Computed values

We ran DFT-r2SCAN on Nb3CN2 (P6_3/mcm) and found that its average volume per atom is 10.8 A^3/atom.
We ran DFT-r2SCAN on Hf2Zr2Zn3Ga (Fmmm) and found that its average volume per atom is 18.1 A^3/atom.
When P2O2F4 (P21/m) is calculated with PBE+D3, the average volume per atom is 16.6 A^3/atom.
When Na2CuFeO4 (P2_1/m) is calculated with DFT-r2SCAN, the average volume per atom is 10.3 A^3/atom.
We ran DFT-HSE06 on NaAuSe2 (C2/m) and found that its average volume per atom is 26.6 A^3/atom. In experiments on NaAuSe2 (P21/c), the volume is 23.74 Å³/atom (diffraction).
We ran r2SCAN+U on Sr2CoO3Cl (I4mm) and found that its average volume per atom is 16.9 A^3/atom. In the lab, Sr2CoO3Cl (P4/nmm) shows a volume of 15.22 Å³/atom (diffraction).
When FrCuF3 (C2/c) is calculated with DFT-r2SCAN, the average volume per atom is 19.0 A^3/atom.
We ran DFT-r2SCAN on Co2GaAl4 (Amm2) and found that its average volume per atom is 13.5 A^3/atom.
We ran r2SCAN+U+rVV10 on MoO(PO4) (P4/n) and found that its average volume per atom is 11.3 A^3/atom. Measurements on MoO(PO4) (Cc) find a volume of 12.23 Å³/atom (300 K, diffraction).
When LaZn3N3 (P6_3/m) is calculated with DFT-HSE06, the average volume per atom is 14.8 A^3/atom.
We ran r2SCAN+rVV10 on CsNb6I11 (P6_322) and found that its average volume per atom is 35.1 A^3/atom. In the lab, CsNb6I11 (P6322) shows a volume of 34.67 Å³/atom (diffraction).
When LiScSiO4 (C2/m) is calculated with DFT-r2SCAN, the average volume per atom is 13.5 A^3/atom. When LiScSiO4 (Pnma) is measured, the volume is 10.70 Å³/atom (diffraction).
We ran DFT-r2SCAN on CaMg2FeNi8 (R-3m) and found that its average volume per atom is 13.3 A^3/atom.
When MnPdCl6 (R-3) is calculated with r2SCAN+U, the average volume per atom is 22.1 A^3/atom.
We ran DFT-PBE on Na4WO5 (P4/n) and found that its average volume per atom is 13.3 A^3/atom.
We ran DFT-HSE06 on Li3MgCuN2 (Imma) and found that its average volume per atom is 11.2 A^3/atom.
When LiMn4O8 (Cm) is calculated with r2SCAN+U, the average volume per atom is 10.8 A^3/atom. As measured, LiMn4O8 (P213) has a volume of 10.42 Å³/atom (293 K, diffraction).
When Y3Mn2Si3 (Cmcm) is calculated with DFT-r2SCAN, the average volume per atom is 19.8 A^3/atom.
When YbTaO2N (Pnma) is calculated with DFT-r2SCAN, the average volume per atom is 12.1 A^3/atom.
When CuMn2F6 (P2_1/c) is calculated with DFT-r2SCAN, the average volume per atom is 12.3 A^3/atom.
When Mn2SiO4 (Cmcm) is calculated with DFT-r2SCAN, the average volume per atom is 13.7 A^3/atom. Experimentally, Mn2SiO4 (Pnma) has a volume of 11.62 Å³/atom (diffraction).
We ran r2SCAN+rVV10 on Na2Ca3Sb4 (P2_1) and found that its average volume per atom is 29.6 A^3/atom.
We ran DFT-PBE on Tb2Pt3AuGe2 (P21) (no spin) and found that its average volume per atom is 19.1 A^3/atom.
When BaCaMgTe3 (Cmcm) is calculated with HSEsol, the average volume per atom is 33.5 A^3/atom.